Calculated properties

We ran DFT-HSE06 on Li2SnMoO6 [R-3, #148] (-4.5% biaxial strain in the (0001) plane) and found that its theoretical band gap is 3.75 eV.
We ran DFT-PBE on La3NbO7 [Cmcm] and found that its theoretical band gap is 2.95 eV. As measured, La3NbO7 (phase not stated) has a band gap of 3.9 eV (powder).
We ran DFT (LDA) on TiSiO4 [Cmmm, #65] and found that its theoretical band gap is 1.00 eV.
We ran HSE06@PBE on InAu7O4 [C2/m, #12] and found that its theoretical band gap is 1.02 eV.
We ran DFT-HSE06 on a freestanding sheet of HgI2 (on the lattice of CdI2) and found that its theoretical band gap is 2.18 eV.
We ran DFT-PBEsol on CaZnO2 [R-3m, #166] and found that its theoretical band gap is 2.25 eV.
We ran DFT-HSE06 on HfSiC2 [P6_3mc, #186] (+1.6% biaxial strain in the (0001) plane) and found that its theoretical band gap is 2.09 eV.
When AlBNP [P-6m2] (+2% uniaxial strain along [11-20], other dimensions held) is calculated with HSE06@PBE, the theoretical band gap is 0.47 eV.
When a freestanding sheet of Bi2SbAsSe3Te3 is calculated with DFT-HSE06, the theoretical band gap is 1.11 eV.
We ran GW (G0W0@PBE) on ordered Ge0.5Si0.5P [P3m1, #156] (at 0.5 GPa) and found that its theoretical band gap is 1.43 eV.
When K2NaCl3 [P-3m1, #164] is calculated with GW (G0W0@LDA), the theoretical band gap is 8.04 eV.
When SnPbS2 [P4/mmm, #123] (+1.5% shear strain between [110] and [001]) is calculated with DFT-PBEsol, the theoretical band gap is 0.00 eV. Experiment gives unstrained SnPbS2 (Pnma) an optical gap of 1.05 eV.
When Al3BN4 [P3m1, #156] is calculated with HSE06@PBE, the theoretical band gap is 5.45 eV.
We ran DFT-r2SCAN on YSc2P3 [P4/mmm, #123] and found that its theoretical band gap is 0.00 eV.
When BaPb2Zr3O9 [Amm2] is calculated with DFT-PBE, the theoretical band gap is 3.18 eV.
We ran revPBE on CoPtPd2Si4 [Pm, #6] (+1.5% uniaxial strain along [001], other dimensions held) and found that its theoretical band gap is 0.00 eV.
When cubic double perovskite Ba2ZnWO6 (-1.2% uniaxial strain along [110]) is calculated with HSE06@PBE, the theoretical band gap is 4.84 eV.
We ran GW (G0W0@PBE) on InCu7O4 [C2/m, #12] and found that its theoretical band gap is 0.58 eV.
When ordered Si0.5Ge0.5 [P-6m2, #187] (-2% uniaxial strain along [11-20]) is calculated with DFT-HSE06, the theoretical band gap is 0.75 eV. When Si0.5Ge0.5 (alloy, amorphous) is measured, the optical gap is 1.45 eV (film, hydrogenated a-Si,Ge:H, about 50 at.% Ge, glow discharge, Tauc plot).
When layered perovskite Na2La2Ti3O10 (+4.5% biaxial strain in the (001) plane, other dimensions held) is calculated with DFT-PBEsol, the theoretical band gap is 1.87 eV. When unstrained Na2La2Ti3O10 (I4/mmm) is measured, the band gap is 3.5 eV (powder).
When ordered Mg0.25Zn0.75O [P4/mmm, #123] is calculated with DFT-PBE, the theoretical band gap is 1.29 eV. As measured, Mg0.25Zn0.75O (alloy, P63mc) has a band gap of 3.83 eV (film, optical absorption).
When WSnTe4 [P-6m2] is calculated with DFT-HSE06, the theoretical band gap is 0.00 eV.
When 2H-CuGaO2 [P6_3/mmc, #194] is calculated with HSEsol, the theoretical band gap is 2.39 eV. As measured, CuGaO2 (phase not stated) has an optical gap of 3.6 eV (direct absorption edge, at F and L points).
When Sc3InGaN5 [R3m, #160] is calculated with HSE03, the theoretical band gap is 2.04 eV.